Computed values

formula; symmetry; theory; formation energy per atom [eV per atom]; experiment
PdSCl₂; P1̄, triclinic; r2SCAN+rVV10; -0.53; -
lithium orthosilicate; P4₂/m, tetragonal; r²SCAN; -2.53; Li4SiO4 (P21/m): formation enthalpy = -543.2 kcal/mol, or -2.617 eV/atom (single crystal, 298 K)
In₂NiTb; Cmcm, orthorhombic; r²SCAN; -0.54; -
Nb₇Zr; Im3̄m, cubic; r²SCAN; 0.06; -
BeNaP; P6₃/mmc, hexagonal; HSE; -0.54; -
GaInMg₅; P4/mmm, tetragonal; GGA-PBEsol; -0.10; -
Ti2CH3; P-3m1; r²SCAN; -0.52; -
Be₂Pt₂LaC; I4/mmm, tetragonal; GGA-PBEsol; -0.55; -
Al₂Ga₄O₉; C2/m, monoclinic; r²SCAN; -2.49; -
Cu₄NaAs₂; R3̄m, rhombohedral; r²SCAN; -0.19; -
LaB2C4; Pm; r²SCAN; -0.31; -
Li2TiS3; C2/c; r2SCAN+rVV10; -1.53; -
Ca5Ge5H2Br14; P3m1; vdW-DF-cx; -1.30; -
rubidium germanium chloride; P2₁3, cubic; r²SCAN; -1.47; -
calcium metaniobate; P3̄, trigonal; r²SCAN; -3.09; CaNb2O6 (Pbcn): formation enthalpy = -2664 kJ/mol (powder, 298.15 K)
HfCsF₅; Amm2, orthorhombic; r²SCAN; -3.73; -